{"formula": "Ti4PdPt3Ge4", "sg": "P-43m", "xc": "DFT (PBEsol)", "average electron effective mass [m0]": 0.54}
{"formula": "rhombohedral Mg3O4Zn", "sg": "R-3m, rhombohedral", "xc": "r2SCAN meta-GGA", "calculated energy band gap [eV]": 4.12}
{"formula": "rhombohedral AgCl6CuNaSc", "sg": "R3, rhombohedral", "xc": "DFT (PBEsol)", "remark": "doubtful", "average electron effective mass [m0]": 2.63}
{"formula": "orthorhombic Al2Ga3P5", "sg": "Imm2, orthorhombic", "case": "lattice fixed to that of Ga3Al2As5", "xc": "HSE06 hybrid DFT", "calculated minimum direct band gap [eV]": 2.276}
{"formula": "orthorhombic Si2Ta3W", "sg": "Fmm2, orthorhombic", "xc": "r²SCAN+SOC", "volume [Å³ per atom]": 15.6}
{"formula": "MgZn3Te4", "sg": "P-43m", "xc": "HSE06 hybrid DFT", "calculated minimum direct band gap [eV]": 2.320, "measured": "MgZn3Te4 (alloy, F-43m): band gap = 2.4 eV (UV-vis-NIR transmittance)"}
{"formula": "Ca3SeSi2C", "sg": "Cmmm", "xc": "DFT (PBEsol)", "volume [Å³ per atom]": 26.5}
{"formula": "B4P3Sb", "sg": "P3m1", "case": "+0.5% uniaxial strain along [1-100]", "xc": "GFN1-xTB (tight binding)", "calculated minimum direct band gap [eV]": 1.526}
{"formula": "cubic Ag4CaPd", "sg": "F-43m, cubic", "xc": "HISS", "calculated energy band gap [eV]": 0.00}
{"formula": "tetragonal InY3Zn2", "sg": "P4/mmm, tetragonal", "xc": "r²SCAN+SOC", "electronic density of states near the Fermi level (within about 0.4 eV) [states/eV per atom]": 0.660}
{"formula": "B1 CdS", "xc": "r2SCAN meta-GGA", "volume [Å³ per atom]": 20.3, "measured": "CdS (F-43m): volume = 24.81 Å³/atom (diffraction)"}
{"formula": "rhombohedral AlLiO6Sn2", "sg": "R3, rhombohedral", "xc": "DFT (PBEsol)", "volume [Å³ per atom]": 10.6}
{"formula": "Cd7Se4Te3", "sg": "R3m", "xc": "DFT (PBEsol)", "volume [Å³ per atom]": 24.3}
{"formula": "TaVPd10", "sg": "C2/m", "xc": "DFT (PBEsol)", "electronic density of states near the Fermi level (within about 0.4 eV) [states/eV per atom]": 0.785, "degree of spin polarisation around EF [%]": 17.95, "arithmetic mean of the Voigt and Reuss shear moduli [GPa]": 85.00, "E_Hill [GPa]": 225.0, "largest atomic spin magnetic moment [Bohr magnetons]": 0.959, "Poisson's ratio (Voigt–Reuss–Hill average)": 0.324}
{"formula": "trigonal GeSb4Te7", "case": "+2.4% uniaxial deformation along [1-100], cell otherwise fixed", "xc": "DFT-LDA", "calculated minimum direct band gap [eV]": 0.188}
{"formula": "monoclinic AlInTe3", "sg": "C2/m, monoclinic", "xc": "BEEF-vdW", "ΔEf [eV/atom]": -0.30}